First-principles data

Formula  Symmetry  System  Theory  Remark  Volume per atom [Å³ per atom]  lab value
tetragonal SnAlCuSe4  No. 82  -  HSE06 hybrid DFT  -  25.4  -
monoclinic AsN  No. 8  -  PET-OMat-S+D3(BJ) (machine-learned potential)  -  24.1  -
Na3BrF2  P-3m1  -  r2SCAN meta-GGA  -  16.4  -
orthorhombic K3RbBr4F4  No. 38  -  r2SCAN meta-GGA  -  24.6  -
monoclinic Al3GaN3As  No. 6  +1.6% [100] uniaxial strain  DFT-LDA  -  12.9  -
cubic AlPt3  No. 221  -2.25% [111] uniaxial strain  r2SCAN meta-GGA  -  14.6  -
orthorhombic CoRuMoSi3  No. 25  -  BEEF-vdW  -  14.8  -
tetragonal In3Pd2Pt  No. 123  -  rVV10  -  18.7  -
tetragonal SnZn2Mg3  No. 123  -  HSE06 hybrid DFT  -  20.0  -
monoclinic Hg2SiGeSe2  No. 7  -  HSE03  doubtful: it relaxed to a cell whose proportions differ from the given one's by over 8%  27.5  -
orthorhombic GaB4P4Sb  No. 44  -  PET-MAD-S 1.6 (machine-learned potential)  -  14.3  -
rhombohedral MoF3  No. 167  -  HSE06 hybrid DFT  not the ground state  14.8  volume 14.10 Å³/atom (diffraction)